Simulation summary

Al₂Cd₂Te₅(10-1) slab (C2, No. 5) | r2SCAN+rVV10 | E_surf: 0.4 J/m^2
AgScTe2 (R3m), temperature: 900, bands: hse06, carriers: electrons, doping: 19 | strained cells' stresses (r2SCAN) | longitudinal modulus used as AMSET input: 72 GPa
Cs2K3O (Immm) | DFT-PBEsol | net spin moment: 0.0 μ_B/atom
Zn₂GeSiN₄ (P2₁, No. 4), temperature: 300, grain: 20, mass of: Si, mass: 72.6 | Boltzmann equation in r2SCAN, with Si's mass set to 72.6 | orientation-averaged phonon thermal conductivity at 300 K from the Boltzmann transport equation using r²SCAN and a modified mass for one element: 56.61 W m⁻¹ K⁻¹ | maximum directional κL at 300 K from the r2SCAN phonon Boltzmann transport equation with one element's mass modified: 61.66 W m⁻¹ K⁻¹ | minimum over directions of the lattice thermal conductivity κl at 300 K from r2SCAN Boltzmann transport with mass substitution on one element: 53.81 W m⁻¹ K⁻¹ | r2SCAN-BTE phonon thermal conductivity anisotropy factor (highest/lowest direction) at 300 K after changing the atomic mass of one element: 1.15 | direction-averaged κL at 300 K without isotope scattering (r2SCAN phonon BTE, modified atomic mass for one element): 59.79 W m⁻¹ K⁻¹ | r²SCAN BTE mode-averaged phonon linewidth normalized by frequency at 300 K with mass substitution on one element: 0.75 %
Sn₂RhCa (Cmcm, No. 63) | DFT-r2SCAN | principal plasma energy ratio ħω_p,mid/ħω_p,max: 0.84 | total solar absorptance of a smooth, flat surface: 46 % | visible light transmission (VLT) at 10 nm film thickness: 33 % | plasmonic quality factor −ε1/ε2 at 633 nm: 0.00 | spectral reflectance at 633 nm: 45 % | ΔR between polarizations at 633 nm: 14 points
Ti7NbN8 (R-3m) | DFT-r2SCAN | net spin moment: 0.0 μ_B/atom
Si₃O₆I (C2/m, No. 12) | DFT-r2SCAN | mean atomic volume: 20 Å³ per atom
α-V₂O₅ (Pmmn, No. 59) | r2SCAN+rVV10 | G: 40 GPa | Young's modulus: 102 GPa
Ti₆HfSc₂ (P6/mmm, No. 191) | linear response in LDA | largest Stoner product: 0.85
Nb₆BaS₈ (P-6, No. 174) | linear response in r2SCAN | e-ph coupling parameter λ from the r²SCAN meta-GGA: 0.24
TcMo₂NbU₈ (Pmmm, No. 47) | r2SCAN+rVV10 | ΔEf: 0.0 eV/atom
TaTiGdCaO₇ (Imma, No. 74) | DFT-r2SCAN | G: 106 GPa | Young's modulus: 264 GPa
Rh6VO4(PO4)5 (C2) | DFT-HSE06 | computed minimum vertical gap between the valence and conduction bands: 2.92 eV | computed E_gap with SO coupling: 2.86 eV
Bi₂PbAl₉Sb₇Te (R3m, No. 160) | DFT-r2SCAN | ΔEf: -0.2 eV/atom
Al₂Si₂O₇ (P-1, No. 2) | DFT-r2SCAN | density ρ: 3.22 g/cm^3 | decomposition energy ΔEd (compound minus competing phases): 36 meV per atom | energy of cohesion: 6.43 eV/atom; vs measured: Al2Si2O7 (metakaolinite): density = 2.6 g/cm³ (298 K)
NaLiCa4Sb2O2 (P2/m), (100) surface | r2SCAN+rVV10 | E_surf: 0.9 J/m^2
RhOs₇Si₈ (R3, No. 146) | r2SCAN, quasi-harmonic to first order | direction-averaged linear expansion coefficient αL(300 K) computed with the r2SCAN functional: 4.1 ×10⁻⁶ K⁻¹ | mean αL (r²SCAN, 300–1000 K): 4.4 ×10⁻⁶ K⁻¹ | r2SCAN-calculated mean Grüneisen constant at 300 K: 0.92 | (∂P/∂T)_V at 300 K (r2SCAN): 2.51 MPa/K
Ca₂C₁₂HF (P-6m2, No. 187) | DFT-r2SCAN | mean atomic volume: 10 Å³ per atom
Bi₂TeS₂ (R3m, No. 160), temperature: 900, bands: hse06, carriers: holes, doping: 19 | AMSET without the carriers' screening of phonons (r2SCAN's bands fitted to HSE06's, with spin-orbit coupling) | p-type carrier mobility at 900 K computed with AMSET: 6 cm² V⁻¹ s⁻¹ | AMSET-calculated p-type mobility at 900 K along the axis with the second-highest mobility: 7 cm² V⁻¹ s⁻¹ | fraction of hole scattering due to polar phonons in the pure crystal at 900 K: 89 % | inverse hole lifetime due to polar phonons in the impurity-free crystal at 900 K: 297.7 per ps | μh (p = 10¹⁹ cm⁻³, 900 K, AMSET): 6 cm² V⁻¹ s⁻¹ | AMSET-predicted p-type electrical conductivity at a carrier density of 10¹⁹ cm⁻³ and T = 900 K: 24 S/cm
Al₂Fe₃Si₃ (P-1, No. 2) | DFT-HSE06 | computed energy band gap: 1.0 eV; vs measured: band gap = 0.18 eV (polycrystal, Arrhenius plot of resistivity)
In₆Se₃S₄ (R3, No. 146) | DFT-r2SCAN | net spin moment: 0.0 μ_B/atom
Bi₂PtCs₆ (R-3m, No. 166) | DFT-r2SCAN | density ρ: 5.45 g/cm^3 | decomposition energy ΔEd (compound minus competing phases): 84 meV per atom | energy of cohesion: 1.97 eV/atom | density of states at the Fermi level: 0.17 per eV per atom
Zr2TiS3Cl3 (P-1) | r2SCAN+rVV10 | bulk modulus B0: 36 GPa
Fe₅Nb₄Sb₄ (P-43m, No. 215) | DFT-r2SCAN | ΔEf: -0.1 eV/atom